formula	symmetry	lab value	method	remark	result
Na2PdC2	P-3m1	-	PBEsol	doubtful	εs 12.5
fcc rhodium	-	volume = 13.75 Å³/atom (diffraction)	r²SCAN	-	average volume per atom 13.9 A^3/atom